In the lab, unstrained P (Cmce) shows a volume of 19.03 Å³/atom (293 K, diffraction). At the rev-vdW-DF2 level, orthorhombic P (Amm2, no. 38) (+1% biaxial strain in the (001) plane) shows a cell volume per atom of 21 Å^3/atom.
At the DFT-PBEsol level, tetragonal CaTiNbIr2 (I-4m2, no. 119) shows a cell volume per atom of 20 Å^3/atom.
According to DFT-r2SCAN, rhombohedral CdNiC2O6 (R-3, no. 148) (+1% biaxial strain in the (0001) plane) has a cell volume per atom of 10 Å^3/atom.
According to r²SCAN+rVV10, rhombohedral MgHgZn2S4 (R3m, no. 160) has a cell volume per atom of 22 Å^3/atom.
At the DFT-PBEsol level, hexagonal Ta4C2PS (P-6m2, no. 187) shows a cell volume per atom of 13 Å^3/atom.
According to DFT-r2SCAN, orthorhombic K2InGaH4 (Amm2, no. 38) has a cell volume per atom of 20 Å^3/atom.
According to HISS, tetragonal ZrNiCuSi2 (I-4m2, no. 119) has a cell volume per atom of 14 Å^3/atom.
Experiment gives WNi4 (I4/m) a volume of 11.67 Å³/atom (diffraction). According to DFT-HSE06, tetragonal WNi4 (I4/m, no. 87) has a cell volume per atom of 11 Å^3/atom.
At the DFT-HSE06 level, orthorhombic Mg3Hf2ZrPd6 (Immm, no. 71) shows a cell volume per atom of 17 Å^3/atom.
According to MS1, LiN3 (R-3m) has a cell volume per atom of 11 Å^3/atom.
According to r²SCAN+SOC, trigonal AuPd4In (P3m1, no. 156) has a cell volume per atom of 16 Å^3/atom.
According to DFT-PBEsol, monoclinic K2LaBiTe4 (P2/m, no. 10) has a cell volume per atom of 37 Å^3/atom.